Calculated properties

Calculations on CuMoO4-III [P-1, no. 2] (under biaxial strain of -1.5% in the (010) plane) with LDA (remark: not the ground state) yield a DOS near EF (about ±0.4 eV) of 0.381 states/eV per atom and a largest local spin magnetic moment μ_spin of 0.000 μ_B.
With r²SCAN+rVV10, we obtain for SnZr3 [I4/mmm, no. 139] a DOS near EF (about ±0.2 eV) of 0.882 states/eV per atom and a mean Fermi velocity ⟨vF⟩ of 3.524 10⁵ m/s.
Calculations on ordered MgSn0.5Si0.5N2 [I-42m, no. 121] (at 4 GPa) with HSE06 yield a calculated lowest direct bandgap of 3.352 eV.
With OFR2, we obtain for SrSe4 [C2/c, no. 15] (remark: doubtful: it includes the strain energy of another functional's geometry) a heat of formation of -0.76 eV per atom.
With TASK, we obtain for Hg2AsI2 [P-1, no. 2] (at 6 GPa) a calculated lowest direct bandgap of 1.897 eV.
Calculations on BaRu2Sn [R-3m] with PBEsol yield a magnetic moment per atom of 0.17 μB/atom.
With LDA, we obtain for InVO4 [I41/a, no. 88] (remark: without LO-TO splitting) a highest optical phonon frequency at Γ of 831 cm⁻¹. Experiment gives InVO4 (Cmcm) a highest zone-centre phonon of 918 cm⁻¹ (Raman).
Calculations on CsKH2O2 [P1] with PBEsol (remark: doubtful: the cell and its end members may not have kept one structure) yield a formation energy referenced to the Cmc21 phases of CsHO and KHO of 22.63 meV atom⁻¹.